Computed values

- TaVNb2S8, sheet, +1.2% biaxial strain in its plane: DFT (PBE) (remark: doubtful) spin polarization around the Fermi energy 32.84 %
- Li3Zn (Fm-3m): PBE+D4 mean atomic volume 16.3 Å3/atom
- CdHgBr4 (P-4m2): vdW-DF harmonic average of the effective mass of holes over crystal directions 1.161 m0
- HfNb3C4 (Pmmn): MACE-MPA-0 (machine-learned potential) bulk modulus 314 GPa
- CsRbF2 (P4/mmm): DFT-LDA mean atomic volume 22.7 Å3/atom
- Sn4SeTe3 (C2/m): DFT-LDA enthalpy of formation -0.35 eV atom⁻¹
- Hg2O (Pn-3m): r2SCAN meta-GGA mean atomic volume 23.1 Å3/atom
- Cr21Ga2C6 (Fm-3m): DFT (PBE) a 10.62 angstrom
- LuCuNI (P3m1): PET-OMat-S+D3(BJ) (machine-learned potential) bulk modulus 80 GPa
- ZrHfSe4 (P-4m2): optB88-vdW (remark: doubtful: it includes the strain energy of another functional's geometry) enthalpy of formation -1.15 eV atom⁻¹
- AlB2-type ScB2 (P6/mmm), uniaxial strain ∥ [1-100]: -1.5%, transverse dimensions constant: DFT (PBEsol) (remark: without LO-TO splitting) ω_max(Γ) 821 cm⁻¹
- Ca4V3RuO12 (I4/mmm): PBE+U mean atomic volume 11.5 Å3/atom
- ScGaAl2N4 (Pm): PET-MAD-S 1.6 (machine-learned potential) bulk modulus 182 GPa
- PbO, two-dimensional structure: DFT (PBE) valence band maximum below the vacuum level 4.59 eV
- SrCr2Mn2O8 (C2/m): PBE+U net magnetization 0.92 Bohr magnetons per atom
- Au3Ag2In2Sn3 (Pm): r2SCAN meta-GGA D(E) averaged from about 0.2 eV below to about 0.2 eV above EF 0.380 states/eV per atom
- MgSiO3 (Imm2), relaxed from the Imm2 structure: rigid-ion Morse (force field) mean atomic volume 9.1 Å3/atom; vs experiment: MgSiO3 (Pbca): volume = 10.43 Å³/atom (diffraction)
- Co3Ni2Si10 (C2/m), +3% uniaxial strain parallel to [010]: DFT (PBEsol) D(E) averaged from about 0.4 eV below to about 0.4 eV above EF 0.234 states/eV per atom
- GeSi2O6 (C2), under biaxial strain of +1.5% in the (010) plane: DFT (PBE) relative change in the (010) interplanar spacing -0.469 %
- MoP (P-6m2), +1.6% uniaxial strain along [11-20]: DFT (PBE) D(E) averaged from about 0.2 eV below to about 0.2 eV above EF 0.422 states/eV per atom, mean Fermi speed 5.844 10⁵ m/s, strain energy Es 3.003 meV/atom, uniaxial stress (tension positive) 4.138 GPa
- NbRe3S4Te4 (R3m): DFT (PBEsol) D(E) averaged from about 0.4 eV below to about 0.4 eV above EF 0.386 states/eV per atom
- Pb5HgS6 (P-6m2): GLLB-SC electron effective mass m* 0.42 m0
- RuAuGe2 (Pmn21): PET-OMat-S (machine-learned potential) lowest optical-branch frequency at the BZ center (negative for an imaginary mode) 52.55 cm⁻¹
- InGa5P3As3 (Pm), +1% uniaxial strain parallel to [001]: DFT (PBEsol) strain energy Es 0.775 meV/atom, uniaxial stress (tension positive) 1.156 GPa